With PBEsol, we obtain for Rb$_2$TeO$_2$F$_4$ (space group I4/m, no. 87) a shear modulus (Hill average) of 6.13 GPa, a Young's modulus (Hill average) of 16.28 GPa, an elastic constant C44 of 5.74 GPa, a transverse speed of sound in a polycrystal of 1.224 km/s and an elastic Debye temperature of 154.9 K.
Calculations on Li4CuBr5 (space group R3m) with PET-MAD-S 1.6 (machine-learned potential) yield a shear modulus (Hill average) of 7.53 GPa, a Young's modulus (Hill average) of 20.55 GPa, an elastic constant C11 of 39.37 GPa, an elastic constant C12 of 21.37 GPa, an elastic constant C13 of 16.41 GPa and an elastic constant C33 of 39.61 GPa.
Calculations on Zn$_5$BeS$_5$Se (space group P3m1, no. 156) with HSE06 yield a calculated band gap of 3.0 eV.
Calculations on B2 YAl with r2SCAN yield a density of states within about 0.2 eV of the Fermi level of 0.332 states/eV per atom and a mean Fermi velocity of 6.033 10⁵ m/s.
As measured, unstrained In2Ge2O7 (C2/m) has a band gap of 4.43 eV. Calculations on thortveitite-type In2Ge2O7 (space group C2/m) (+3% shear strain between [001] and [010]) with r2SCAN-L yield a calculated band gap of 2.2 eV.
With SCAN, we obtain for PbPt$_7$ (space group Fm$\bar{3}$m, no. 225) (in the Pt$_7$Ge lattice) a density of states within about 0.2 eV of the Fermi level of 0.958 states/eV per atom.
With SevenNet-0 (machine-learned potential), we obtain for Zn$_2$MgRb$_2$S$_4$ (space group C2/m, no. 12) a volume of 24 Å³ per atom.
With PBEsol, we obtain for Co$_6$Hf$_2$B (space group Fm$\bar{3}$m, no. 225) (under biaxial strain of +1.5% in the (001) plane) an energy relative to the unstrained cell of 4.870 meV/atom and a mean in-plane stress, positive in tension of 4.701 GPa.
As measured, TiS2 (CdI2 type, P-3m1) has a band gap of 0.3 eV (single crystal). With HSE12s, we obtain for TiS2 (space group P63mc) a calculated band gap of 0.8 eV.
With PBEsol, we obtain for BiVO4 (space group Cmcm) a formation energy of -2.0 eV per atom.
Calculations on ZnPd$_3$O$_6$ (space group Cmmm, no. 65) with HSE06 yield a calculated smallest direct gap of 1.182 eV and a median energy of the optical transitions of 4.689 eV.
With HSE06, we obtain for PdPtCo$_6$ (space group Cm, no. 8) a net magnetic moment of 1.7 μB per atom.
With LDA, we obtain for Ga$_3$BP$_4$ (space group Amm2, no. 38) a formation energy of -0.3 eV per atom.
Calculations on Cr7Sn (space group I4/mmm) with SOGGA (remark: doubtful) yield a density of states within about 0.2 eV of the Fermi level of 0.496 states/eV per atom, a spin polarisation near the Fermi level of -37.95 % and a largest spin moment on one atom of 1.466 μB.
With PBEsol, we obtain for Hf3Ti3Ru4Ir2 (space group P4/mmm) a density of states within about 0.4 eV of the Fermi level of 0.707 states/eV per atom, a shear modulus (Hill average) of 87.08 GPa, a Young's modulus (Hill average) of 231.2 GPa, an elastic constant C11 of 343.9 GPa, an elastic constant C12 of 161.6 GPa and an elastic constant C13 of 156.3 GPa.
Calculations on AlZnPSe (space group R3m, no. 160) with r2SCAN yield a hole mass (harmonic mean over directions) of 0.334 m_e, a shear modulus (Hill average) of 40.90 GPa, a Young's modulus (Hill average) of 104.3 GPa, an elastic constant C11 of 140.4 GPa and an elastic constant C12 of 50.08 GPa.
Calculations on ordered Mg$_{0.2}$Cd$_{0.4}$Zn$_{0.4}$O (space group I$\bar{4}$m2, no. 119) with PBEsol yield a transverse speed of sound in a polycrystal of 2.247 km/s and an elastic Debye temperature of 317.9 K.
With MACE-MPA-0 (machine-learned potential), we obtain for NiZrSi$_2$ (space group Cmcm, no. 63) a volume of 15 Å³ per atom.
When AgC4N3 (Ima2) is measured, a = 8.008, b = 10.072, c = 6.228 Å (single crystal, 250 K, single-crystal X-ray diffraction, on the paper's own axes). With rev-vdW-DF2, we obtain for silver tricyanomethanide (space group Ima2, no. 46) (at 6 gigapascals) a lattice constant a of 8.476 Å, a lattice constant b of 8.421 Å, a lattice constant c of 5.607 Å, a density of 3.285 g/cm³, a mean distance to the nearest neighbour of 1.311 Å and a shortest distance from N to its first shell of neighbours of 1.165 Å.
Calculations on chalcopyrite magnesium germanium phosphide (under biaxial strain of +2% in the (001) plane) with PET-OMat-S (machine-learned potential) yield an energy relative to the unstrained cell of 4.451 meV/atom and a mean in-plane stress, positive in tension of 1.483 GPa.
Calculations on Sr$_2$Pb$_2$Mg$_2$P$_2$BiSb (space group Cm, no. 8) with HSE12 yield a calculated band gap of 0.8 eV.
Calculations on Sr2Rh2Ni (space group Immm) with PET-OMat-S (machine-learned potential) yield a volume of 22 Å³ per atom.
Calculations on ZnAg$_2$Si$_2$ (space group C2/m, no. 12) with HSE06 yield a formation energy of 0.3 eV per atom.
With r2SCAN, we obtain for ZnCd$_5$MgTe$_7$ (space group R3m, no. 160) (-2% [11$\bar{2}$0] uniaxial strain) a mean electron effective mass of 0.11 electron masses.
Calculations on Co2PtTiSi2 (space group P-4m2) with PET-OMat-S (machine-learned potential) yield an elastic constant C11 of 199.0 GPa, an elastic constant C12 of 157.1 GPa, an elastic constant C13 of 127.8 GPa, an elastic constant C33 of 199.8 GPa and an elastic constant C44 of -585.3 GPa.
Calculations on Pb2BiNbO6 (space group C2/m) with TASK yield a calculated smallest direct gap of 2.632 eV.
Calculations on LuHBrI (space group P-3m1) (P-3m1 order with 15% unlike pairs) with optPBE-vdW (remark: doubtful: it includes the strain energy of another functional's geometry) yield an energy relative to the P-3m1 order with 10% unlike pairs of 0.645 meV/atom.
With PBEsol, we obtain for VMo$_2$N (space group P6$_3$/mmc, no. 194) a calculated band gap of 0.0 eV.
With MACE-MPA-0 (machine-learned potential), we obtain for Cu$_5$Co (space group P4/mmm, no. 123) a lowest optical phonon at the zone centre (negative if imaginary) of 84.21 cm⁻¹.
With WC, we obtain for A15 AuV$_3$ a Poisson's ratio (Hill average) of 0.348, a longitudinal speed of sound in a polycrystal of 5.448 km/s, a transverse speed of sound in a polycrystal of 2.632 km/s and an elastic Debye temperature of 365.1 K.
With LDA, we obtain for C$_2$Br$_6$Zn (space group P2$_1$/c, no. 14) (at 2 gigapascals) a mean electron effective mass of 0.65 electron masses.
Calculations on 10H-zinc(II) sulfide (shear strain of +2.25% between the [11$\bar{2}$0] and [1$\bar{1}$00] directions) with Stillinger-Weber (force field) (remark: doubtful) yield an energy relative to the unstrained cell of 0.700 meV/atom and a shear stress of 0.512 GPa.